{"formula": "Ca₂Cd₄Zn₃Ga", "sg": "P4̄m2", "xc": "r2SCAN", "volume per atom [A^3/atom]": 22}
{"formula": "TaWAs2", "sg": "Imm2", "xc": "PBEsol", "volume per atom [A^3/atom]": 16}
{"formula": "SrWNiAs₂", "sg": "I4̄m2", "xc": "r2SCAN", "volume per atom [A^3/atom]": 20}
{"formula": "RbKZnS", "sg": "F4̄3m", "xc": "AM05+U", "volume per atom [A^3/atom]": 30}
{"formula": "Ti₃Pd₅", "sg": "P4/mmm", "case": "under 5 GPa pressure", "xc": "PBEsol", "volume per atom [A^3/atom]": 15}
{"formula": "Nb₂NiPt", "sg": "P2/m", "case": "biaxial ε∥ = +0.75%, (001) plane", "xc": "r2SCAN", "volume per atom [A^3/atom]": 15}
{"formula": "YZr₇", "sg": "Immm", "xc": "r2SCAN", "volume per atom [A^3/atom]": 25}
{"formula": "Pb5Sn2Se2Te5", "sg": "R3m", "case": "at 3 GPa", "xc": "r2SCAN", "volume per atom [A^3/atom]": 31}
{"formula": "CaSc₂Te₄", "sg": "I422", "xc": "B1WC", "volume per atom [A^3/atom]": 33}
{"formula": "CoPt₄Ni₃", "sg": "I4/mmm", "case": "under 4.5 GPa pressure", "xc": "SevenNet-0 (machine-learned potential)", "volume per atom [A^3/atom]": 13}
{"formula": "FeCo3Ni3", "sg": "I4mm", "xc": "HSE06", "volume per atom [A^3/atom]": 11}
{"formula": "AgZnNbO4", "sg": "I-4", "case": "-1.5% biaxial strain in the (001) plane", "xc": "r2SCAN", "volume per atom [A^3/atom]": 16}
{"formula": "Ga₂Al₂N₃P", "sg": "Cm", "case": "ε_[001] = +1%, uniaxial", "xc": "PET-OMat-S (machine-learned potential)", "volume per atom [A^3/atom]": 13}
{"formula": "ZrAgGa", "sg": "P63/mmc", "xc": "PET-OMat-S (machine-learned potential)", "volume per atom [A^3/atom]": 19}
{"formula": "CS₁₄", "sg": "R3̄m", "case": "under 4.5 GPa pressure", "xc": "PBEsol+D3(BJ)", "volume per atom [A^3/atom]": 19, "observed": "CS14 (R-3m) at ambient pressure: volume 25.30 Å³/atom (diffraction)"}
{"formula": "C₁₃H₆F₃I₂N", "sg": "P2₁2₁2₁", "case": "under 6 GPa pressure", "xc": "PET-OMAD-S+D3(BJ) (machine-learned potential)", "volume per atom [A^3/atom]": 10, "observed": "C13H6F3I2N (P212121) at ambient pressure: volume 13.91 Å³/atom (120 K, diffraction)"}
{"formula": "Ca₂Zn₂S₃Se", "sg": "P3m1", "xc": "LDA", "volume per atom [A^3/atom]": 24}
{"formula": "Sr₃Ga₂As₄", "sg": "C2/c", "case": "biaxial ε∥ = +1.6%, (100) plane", "xc": "PBEsol", "volume per atom [A^3/atom]": 27}
{"formula": "A15 V₃Co", "case": "ε_[001] = -3%, uniaxial", "xc": "PET-OMAD-S (machine-learned potential)", "volume per atom [A^3/atom]": 12}
{"formula": "Sr2TaNbN2O4", "sg": "P4bm", "xc": "HSE06", "volume per atom [A^3/atom]": 13}
{"formula": "Ru₃CuCo₃", "sg": "R3m", "xc": "r2SCAN", "remark": "doubtful", "volume per atom [A^3/atom]": 12}
{"formula": "Co3GaAl2", "sg": "I4/mmm", "case": "I4/mmm order with 67% unlike pairs", "xc": "r2SCAN", "volume per atom [A^3/atom]": 11}
{"formula": "ZnSiAs₂", "sg": "Pna2₁", "xc": "PET-OMAD-S (machine-learned potential)", "volume per atom [A^3/atom]": 21}
{"formula": "SrYMg₄Pt₂", "sg": "Amm2", "case": "ε_[100] = -1%, uniaxial", "xc": "r2SCAN", "volume per atom [A^3/atom]": 23}